Computed values

Formula, Symmetry, System, observed, Functional, Result
PbMn2F6, P-31m, on the lattice of PbCo2F6, -, GGA-PBEsol, maximum local spin moment 4.516 μ_B
Mn3 Rh1, P-4m2, "[001], [110] shear strain component = +1.8%", "unstrained Mn3 Rh1 (Pm-3m): ordered moment = 3.6 μB (for Mn, 77 K, neutron powder diffraction)", r²SCAN, electronic DOS in a window of about ±0.4 eV centered on the Fermi energy 0.639 states/eV per atom; maximum local spin moment 3.336 μ_B